{"compound": "InAlN2", "space_group": "#166", "system": "ε_biax = +2.4% in the (0001) plane", "method": "vdW-DF-cx", "calculated Eg (direct) [eV]": 1.915, "measured": "Al0.5In0.5N (alloy, wurtzite, P63mc): optical gap 2.56 eV (film, sputtered on sapphire, degenerate n-type 10^20-10^21 cm-3, Burstein-Moss shifted)"}
{"compound": "alpha-PbF2", "space_group": "Pnma", "method": "RS-DDH", "calculated Eg (direct) [eV]": 6.710, "measured": "PbF2 (cubic, Fm-3m): band gap 5.0 eV"}
{"compound": "SnI2", "space_group": "#156", "method": "evGW0@r2SCAN", "calculated Eg (direct) [eV]": 2.813, "measured": "SnI2 (layered 2H-PbI2 type (1T) monolayer, P-3m1): band gap 2.9 eV (monolayer, film, scanning tunnelling spectroscopy)"}
{"compound": "rhombohedral perovskite KNbO3", "system": "ε_biax = +1.6% in the (11-20) plane", "method": "DD-PBE0", "calculated Eg (direct) [eV]": 4.917}
{"compound": "CaSc2ZrO6", "space_group": "R3", "system": "at 5 GPa", "method": "r2SCAN+D3(BJ)", "calculated Eg (direct) [eV]": 5.065}
{"compound": "Cu2CdSnSeTe3", "space_group": "#8", "method": "HSE06 hybrid DFT", "calculated Eg (direct) [eV]": 0.675}
{"compound": "Al2S3", "space_group": "C2/m", "method": "HSE06 hybrid DFT", "calculated Eg (direct) [eV]": 2.838, "measured": "Al2S3 (α, P61): band gap 4.1 eV (300 K)"}
{"compound": "Mg4SSe2Te", "space_group": "#115", "system": "+1.6% [110] uniaxial strain, lateral dimensions fixed", "method": "r2SCAN0", "calculated Eg (direct) [eV]": 3.924}